{"formula": "VFeRhPt", "sg": "Pmmm", "xc": "optB88-vdW", "remark": "doubtful", "net magnetic moment μ [μ_B/atom]": 0.43}
{"formula": "tetragonal MnNiCu", "sg": "I4mm, No. 107", "xc": "HSE06", "net magnetic moment μ [μ_B/atom]": 1.63}
{"formula": "D019 Fe3Sn", "sg": "P63/mmc", "case": "+1% uniaxial strain along [1-100], other dimensions held", "xc": "HSE06", "net magnetic moment μ [μ_B/atom]": 2.18, "measured": "Fe3Sn (P63/mmc): net moment = 1.7 μB/atom (at 2 K, by SQUID magnetometry, on a single crystal)"}
{"formula": "Ba2CrSbO6", "sg": "Fm-3m", "case": "+0.75% biaxial strain in the (111) plane", "xc": "TASK", "net magnetic moment μ [μ_B/atom]": 0.30}
{"formula": "hexagonal Cd2MnS3", "sg": "P63mc, No. 186", "xc": "HISS", "remark": "not the ground state", "net magnetic moment μ [μ_B/atom]": 0.83}
{"formula": "hexagonal Co3N", "xc": "r²SCAN+rVV10", "net magnetic moment μ [μ_B/atom]": 0.92}
{"formula": "trigonal TaMoS3Te", "sg": "P3m1, No. 156", "xc": "LDA", "net magnetic moment μ [μ_B/atom]": 0.00}
{"formula": "trigonal Fe2Ga2S5", "sg": "P-3m1, No. 164", "xc": "rMS-RPBEl", "remark": "not the ground state", "net magnetic moment μ [μ_B/atom]": 0.89}
{"formula": "Cu2InMnSe4", "sg": "I-42m", "xc": "HSE06", "net magnetic moment μ [μ_B/atom]": 0.50}
{"formula": "fct FePt", "xc": "AM05", "net magnetic moment μ [μ_B/atom]": 1.61, "measured": "net moment = 1.7 μB/atom"}
{"formula": "cubic CrSe2", "sg": "Pa-3, No. 205", "case": "cell parameters taken from CrS2", "xc": "HSE06", "net magnetic moment μ [μ_B/atom]": 0.70}
{"formula": "ilmenite-type TiNiO3", "xc": "PBEsol", "remark": "not the ground state", "net magnetic moment μ [μ_B/atom]": 0.40, "measured": "saturation moment per atom = 0.446 μB (in a saturating field, 1.5 K, pulsed-field magnetisation)"}
{"formula": "antiperovskite Mn3InN", "sg": "Pm-3m, No. 221", "xc": "r²SCAN", "net magnetic moment μ [μ_B/atom]": 2.09, "measured": "saturation moment per atom = 0.618 μB (perovskite, ferromagnetic, per Mn atom)"}
{"formula": "FePt2Hg", "sg": "P4/mmm", "xc": "r²SCAN", "net magnetic moment μ [μ_B/atom]": 0.99}
{"formula": "L12 MnPt3", "sg": "Pm-3m, No. 221", "case": "biaxially strained by +1.6% in the (110) plane, cell otherwise fixed", "xc": "r²SCAN", "net magnetic moment μ [μ_B/atom]": 1.18, "measured": "unstrained MnPt3 (Pm-3m): saturation moment per atom = 1.01 μB"}
{"formula": "cubic MgYCo4", "sg": "F-43m, No. 216", "xc": "LDA", "net magnetic moment μ [μ_B/atom]": 0.37}
{"formula": "Hf3Fe2CoPt6", "sg": "C2/m", "xc": "r²SCAN+rVV10", "net magnetic moment μ [μ_B/atom]": 0.44}
{"formula": "Mn2AlB2 MAB phase", "sg": "Cmmm, No. 65", "xc": "PBEsol", "net magnetic moment μ [μ_B/atom]": 0.13}
{"formula": "monoclinic HfVS2Se2", "sg": "C2/m, No. 12", "xc": "HSE06", "net magnetic moment μ [μ_B/atom]": 0.18}
{"formula": "cubic MnAl", "sg": "Pm-3m, No. 221", "case": "+1% (111) biaxial strain", "xc": "HSE06", "net magnetic moment μ [μ_B/atom]": 1.84}
{"formula": "orthorhombic CaFeOS", "sg": "Cmc21, No. 36", "xc": "r²SCAN0", "net magnetic moment μ [μ_B/atom]": 0.00}
{"formula": "monoclinic Mn3FeB4", "sg": "Pm, No. 6", "xc": "HSE06", "net magnetic moment μ [μ_B/atom]": 1.43}
{"formula": "Mg3Pt6CoNi2", "sg": "C2/m", "xc": "LDA", "remark": "doubtful", "net magnetic moment μ [μ_B/atom]": 0.27}
{"formula": "Co3Ge", "sg": "I4/mmm", "xc": "r²SCAN+rVV10", "net magnetic moment μ [μ_B/atom]": 0.94}